3R-MoSSe in R3m | PET-OMAD-S (machine-learned potential) (remark: doubtful: it includes the strain energy of another functional's geometry) | formation enthalpy: -0.84 eV/atom
Ge2Y2Te5 in P-3m1, -3% biaxial strain in the (0001) plane | HSE06@PBE | calculated E_g^dir: 1.257 eV
bcc elemental tantalum | DFT-r2SCAN | compression modulus: 202 GPa; vs experiment: bulk modulus = 196.3 GPa (bcc, polycrystal, 298 K)
luzonite-type In0.75Ga0.25As in #215 | DFT-HSE06 | calculated E_g^dir: 0.626 eV; vs experiment: In0.75Ga0.25As (alloy, F-43m): band gap = 0.57 eV (13 K, photoluminescence)
elemental selenium (Se) in #152 | DFT-PBE (remark: doubtful: it relaxed to a cell whose proportions differ from the given one's by over 8%) | calculated E_g^dir: 1.204 eV; vs experiment: smallest direct gap = 1.95 eV (at an unstated temperature)
bcc elemental iron | DFT-PBE | Debye temperature Θ_D from the average sound velocity: 467.2 K; vs experiment: Debye temperature = 467 K (α, bcc)
Mn2SSe in C2/m, +1.6% uniaxial strain along [001], other dimensions held | DFT-PBEsol (remark: doubtful) | m_e*: 0.83 mₑ
niobium vanadium carbide (Nb3VC2) in #156 | DFT-PBE (remark: doubtful: the cell is unstable against strain in DFT) | C11: 402.1 GPa | C12: 125.8 GPa | C13: 114.8 GPa | C33: 417.2 GPa | C44: -78.58 GPa
intermetallic AuNiCd2Pb2 in #22 | SevenNet-l3i5 (machine-learned potential) | polycrystalline shear modulus in the Voigt-Reuss-Hill approximation: 11.19 GPa | VRH-averaged elastic modulus E: 31.50 GPa
zirconium chromium niobium nitride (ZrCrNbN3) in #44, at 16 GPa | DFT-PBEsol | net magnetization: 0.31 μ_B/atom
MnCoSeTe in #156, +1.5% uniaxial strain along [0001] | DFT-r2SCAN | mean density of states in a window of roughly ±0.2 eV centred on E_F: 0.432 states/eV per atom | Fermi-surface average of v_F: 4.063 10⁵ m/s | degree of spin polarisation around E_F: 37.43 % | highest spin magnetic moment among all atomic sites: 4.094 μ_B
8H-carborundum, -3% uniaxial strain along [0001] | DFT-r2SCAN | ⟨ε_⊥⟩: 0.287 %
V3P2Se3 in P-62m | DFT (LDA) (remark: doubtful: it includes the strain energy of another functional's geometry) | formation enthalpy: -0.32 eV/atom
As2SeTe2 in #12 | PET-OMAD-S (machine-learned potential) (remark: doubtful: it includes the strain energy of another functional's geometry) | formation enthalpy: 0.01 eV/atom
potassium indium tantalum chloride (K4InTaCl12) in #166 | DFT-PBEsol | lattice parameter along the a axis: 7.044 Å | c: 35.19 Å | ρ: 2.891 g/cm3 | ⟨d_NN⟩: 2.589 Å | minimum first-shell distance around Ta: 2.356 Å | longest Ta bond length in the first coordination shell: 2.356 Å
3R-tungsten(IV) sulfide in #160, -4.5% biaxial strain in the (0001) plane | PBE+D3(BJ) | lattice parameter along the a axis: 3.015 Å | c: 18.53 Å | ρ: 8.469 g/cm3 | ⟨d_NN⟩: 2.382 Å | minimum first-shell distance around W: 2.382 Å | longest W bond length in the first coordination shell: 2.383 Å; vs experiment: unstrained WS2 (3R, R3m): density = 7.73 g/cm³; unstrained WS2 (R3m): a = 3.158, c = 18.49 Å (diffraction)